CoFe2 (space group P4/mmm) by r2SCAN → calculated density 8.23 g/cm^3, E_hull (compound itself excluded from the hull) 1 meV atom⁻¹, atomization energy per atom 4.85 eV per atom, total DOS at the Fermi energy 0.38 per eV per atom
TiSrBaF6 (space group C2/m) by r²SCAN+U → atomic volume 16.4 A^3/atom
Sc2GeSb2S8 (space group C2/m) by HSE06+D3 → theoretical minimum direct band gap 0.92 eV, theoretical SOC-corrected band gap 0.88 eV, calculated density 3.64 g/cm^3, E_hull (compound itself excluded from the hull) 104 meV atom⁻¹
Cu3SiO5 (space group Cmc2_1) by r2SCAN → magnetization M 0.00 Bohr magnetons per atom
NbTaGe2As6 (space group R-3m) by r²SCAN+rVV10 → calculated density 6.55 g/cm^3, E_hull (compound itself excluded from the hull) 285 meV atom⁻¹, atomization energy per atom 4.26 eV per atom, total DOS at the Fermi energy 0.47 per eV per atom
wurtzite MnO by r²SCAN+U → heat of formation -1.97 eV per atom [experiment: MnO (cubic, Fm-3m): formation enthalpy -385 kJ/mol (298 K)]
Sn2HgMgSr2(01-12) surface (space group P3m1) by r²SCAN+rVV10 → γ_surf 0.79 J m⁻²
InBiO3 (space group P-1) by r2SCAN → atomic volume 14.7 A^3/atom [experiment: InBiO3 (Pna21): volume 13.99 Å³/atom (diffraction)]
WMnCu2Te5 (space group P3) by r²SCAN+rVV10 → calculated density 7.29 g/cm^3, E_hull (compound itself excluded from the hull) 69 meV atom⁻¹, atomization energy per atom 3.76 eV per atom, total DOS at the Fermi energy 0.38 per eV per atom
Sn2Al2BeN4 (space group Pmc2_1) by r²SCAN+rVV10 → heat of formation -0.91 eV per atom
Mn13Ta14Zr3 (space group P4/mmm), double counting: fixed, bands: r2scan, kelvin: 600 by r²SCAN+DMFT at 600 K with a fixed double counting, paramagnetic → gap in the paramagnetic DMFT spectral function 0.0 eV, m*/m_band (DMFT) 1.06, electronic specific heat coefficient γ per formula unit from dynamical mean-field theory 30.0 mJ/(mol K²), largest persistent on-site moment along one axis in the paramagnetic DMFT solution 0.08 Bohr magnetons, maximum root-mean-square z component of the instantaneous local moment in DMFT 1.66 Bohr magnetons
Sn5Mn8Ti7(311) surface (space group P4/m) by r2SCAN → γ_surf 1.27 J m⁻²
Ir2NiO6 (space group P321) by r2SCAN → atomic volume 9.9 A^3/atom
CrV2H6 (space group Immm) by PBEsol → largest atomic magnetic moment 1.04 Bohr magnetons, μ_0M_s 0.00 T, abs(P(EF)) 0.00 %, energy of the lowest non-ferromagnetic order relative to the ferromagnetic state -43 meV per magnetic atom
Fe5KO8 (space group P4_332) by r²SCAN linear response, Monte Carlo → Curie point from linear-response theory 938 K
LiNbO3-type NiPbO3(11-23) surface by r2SCAN → γ_surf 1.05 J m⁻²
FeTi4C3 (space group Pmma) by r2SCAN (remark: the magnetic order is undecided) → magnetization M 0.17 Bohr magnetons per atom
RbNdTc2O6 (space group R3) by r2SCAN (remark: 4f levels left out) → theoretical minimum direct band gap 1.49 eV
Li2MnC2O8 (space group C2/c) by r²SCAN+U → magnetization M 0.00 Bohr magnetons per atom
Cr5C2Se (space group Cmmm) by r2SCAN → largest atomic magnetic moment 3.01 Bohr magnetons, μ_0M_s 0.00 T, abs(P(EF)) 0.00 %, energy of the lowest non-ferromagnetic order relative to the ferromagnetic state -244 meV per magnetic atom
Sn2VO5 (space group P21/c) by r²SCAN+U+rVV10 → largest atomic magnetic moment 1.50 Bohr magnetons, μ_0M_s 0.00 T, energy of the lowest non-ferromagnetic order relative to the ferromagnetic state -3 meV per magnetic atom
In3Ge2 (space group R-3m) by r2SCAN → heat of formation 0.16 eV per atom
V2Mn3Ge (space group Immm) by r2SCAN → bulk modulus 110 GPa
Fe2AgNaS4 (space group I-4) by HSE06 → theoretical minimum direct band gap 2.26 eV
AlNi24Fe3Si4 (space group Pm-3m) by r2SCAN → modulus of elasticity in shear 107 GPa, elastic modulus (E) 278 GPa
TaPt2 (space group Cmcm) by r2SCAN → magnetization M 0.00 Bohr magnetons per atom
TiAu4 (space group I4/m) by r2SCAN → bulk modulus 158 GPa
Cr4Si3 (space group I222) by r2SCAN → heat of formation -0.12 eV per atom
NbAuMnS4 (space group P3m1) by HSE06+D3 (remark: the magnetic order is undecided) → largest atomic magnetic moment 3.45 Bohr magnetons, μ_0M_s 0.00 T, energy of the lowest non-ferromagnetic order relative to the ferromagnetic state -15 meV per magnetic atom
Ruddlesden–Popper Fe2Sr3O5F2 by HSE06 → theoretical electronic band gap 3.66 eV
AgGe4As3(110) surface (space group P-43m) by r2SCAN → work function Φ 4.56 eV
Ru2Sc2Ba5O13(010) surface (space group Cmcm) by r2SCAN → ionisation energy 3.06 eV